Simulation summary

Measurements on unstrained SmOCl (P4/nmm) find a volume of 17.76 Å³/atom (diffraction). Within DFT-PBEsol, matlockite-type samarium oxide chloride (+0.8% isotropic strain within the (110) plane) is found to have an average volume per atom of 17 Å3/atom.

When MgTe (P63mc) is measured, the volume is 33.00 Å³/atom (diffraction). Within MACE-MPA-0+D3(BJ) (machine-learned potential), wurtzite magnesium telluride is found to have an average volume per atom of 33 Å3/atom.

Within DFT-PBEsol, trigonal In₂Ga₃YN₆ (P3m1) is found to have an average volume per atom of 14 Å3/atom.

barium monoferrite (BaFe₂S₄) (-1% [100] uniaxial strain) was studied in DFT-PBE, where its average volume per atom equals 22 Å3/atom.

TeMoO6 (P4/mmm) (at 7.5 GPa) was studied in DFT-PBEsol, where its average volume per atom equals 13 Å3/atom.

orthorhombic ordered Cd₀.₅Hg₀.₅Te (Pmn2₁) was studied in Stillinger-Weber (force field), where its average volume per atom equals 34 Å3/atom.

Within SevenNet-0+D3(BJ) (machine-learned potential), Cd2ZnTe3 (I-4m2) (at 1 GPa) is found to have an average volume per atom of 32 Å3/atom.

monoclinic WMo₂N₃ (C2/m) (+2.4% [001] uniaxial strain) was studied in SevenNet-0 (machine-learned potential), where its average volume per atom equals 10 Å3/atom.

When W (Im-3m) is measured, the volume is 15.85 Å³/atom (298 K, diffraction). Within DFT-PBEsol, cubic W (wolfram) (Im3̄m) is found to have an average volume per atom of 16 Å3/atom.

tetragonal SrPbTi₂O₆ (P4/mmm) was studied in PET-MAD-S 1.6 (machine-learned potential), where its average volume per atom equals 12 Å3/atom.

Ta2NbN3 (P-6) (-1% biaxial strain in the (0001) plane) was studied in SevenNet-l3i5 (machine-learned potential), where its average volume per atom equals 12 Å3/atom.

Within SevenNet-0 (machine-learned potential), tetragonal CoNi₃CuAl₅ (P4mm) is found to have an average volume per atom of 12 Å3/atom.

Within PET-OMat-S+D3(BJ) (machine-learned potential), Ir2Pb2O7 (Fd-3m) (+2% biaxial strain in the (111) plane) is found to have an average volume per atom of 13 Å3/atom.

Experiment gives unstrained EuZnSi (P63/mmc) a volume of 23.02 Å³/atom (diffraction). orthorhombic EuZnSi (Immm) (-0.8% isotropic strain within the (100) plane) was studied in PET-OMat-S (machine-learned potential), where its average volume per atom equals 22 Å3/atom.

Experiment gives unstrained AlN (P63mc) a volume of 10.43 Å³/atom (diffraction). Within MACE-MPA-0 (machine-learned potential), AlN (Fm-3m) (-1% biaxial strain in the (111) plane) is found to have an average volume per atom of 8 Å3/atom.

Within PET-OMat-S (machine-learned potential), L12 Pt₃Al (+0.8% isotropic strain within the (001) plane) is found to have an average volume per atom of 15 Å3/atom.

RuCo3Si8 (R-3m) (at 6 GPa) was studied in DFT-PBEsol, where its average volume per atom equals 13 Å3/atom.

Within DFT-PBEsol, tetragonal HfTa₃Se₈ (I4̄2m) is found to have an average volume per atom of 21 Å3/atom.

Y4SiO8 (C2/m) (at 1.5 GPa) was studied in vdW-DF-C09, where its average volume per atom equals 13 Å3/atom.

rhombohedral YAl₃N₄ (R3̄m) was studied in DFT-PBEsol, where its average volume per atom equals 10 Å3/atom.

MnB2O4F (P32) was studied in PBE+U, where its average volume per atom equals 11 Å3/atom.

Within MACE-MPA-0 (machine-learned potential), tetragonal Sr₂NbSnO₆ (P4/mmm) (P = 4 GPa) is found to have an average volume per atom of 14 Å3/atom.

Within DFT-PBEsol, cubic PrCrS₃ (Pm3̄m) is found to have an average volume per atom of 19 Å3/atom.

tetragonal Pb₂FeTaO₆ (lead ferrotantalate) (P4/mmm) (-2% isotropic strain within the (100) plane) was studied in DFT-PBE, where its average volume per atom equals 13 Å3/atom.

Mn4GaAlB4 (C2/m) (+0.5% biaxial strain in the (010) plane) was studied in CHGNet 0.3.0 (machine-learned potential), where its average volume per atom equals 9 Å3/atom.

tetragonal RuFe₂Pd (P4/mmm) (+1.5% isotropic strain within the (100) plane) was studied in MACE-MPA-0 (machine-learned potential) (remark: not the ground state), where its average volume per atom equals 14 Å3/atom.

In the lab, Fe (Im-3m) shows a volume of 11.70 Å³/atom (8 K, diffraction). ferrite (elemental iron) was studied in r²SCAN+rVV10, where its average volume per atom equals 12 Å3/atom.

Within PET-MAD-S 1.6 (machine-learned potential), monoclinic ordered Sn₀.₃Ge₀.₄Si₀.₃ (Cm) is found to have an average volume per atom of 25 Å3/atom.

hexagonal MgMn₆Sn₆ (P6/mmm) (AFM stacking of FM (101̄1) layers) was studied in DFT-PBEsol, where its average volume per atom equals 17 Å3/atom.

In experiments on AlCu (C2/m), the volume is 14.03 Å³/atom (diffraction). tetragonal AlCu (P4/mmm) was studied in DFT-PBE, where its average volume per atom equals 14 Å3/atom.

monoclinic GeSi₂N₄ (Pm) (+1.2% isotropic strain within the (100) plane) was studied in PET-OMAD-S (machine-learned potential), where its average volume per atom equals 11 Å3/atom.

Measurements on SiC (R3m) find a volume of 10.35 Å³/atom (diffraction). Within LAK, orthorhombic SiC (carborundum) (Pmma) is found to have an average volume per atom of 11 Å3/atom.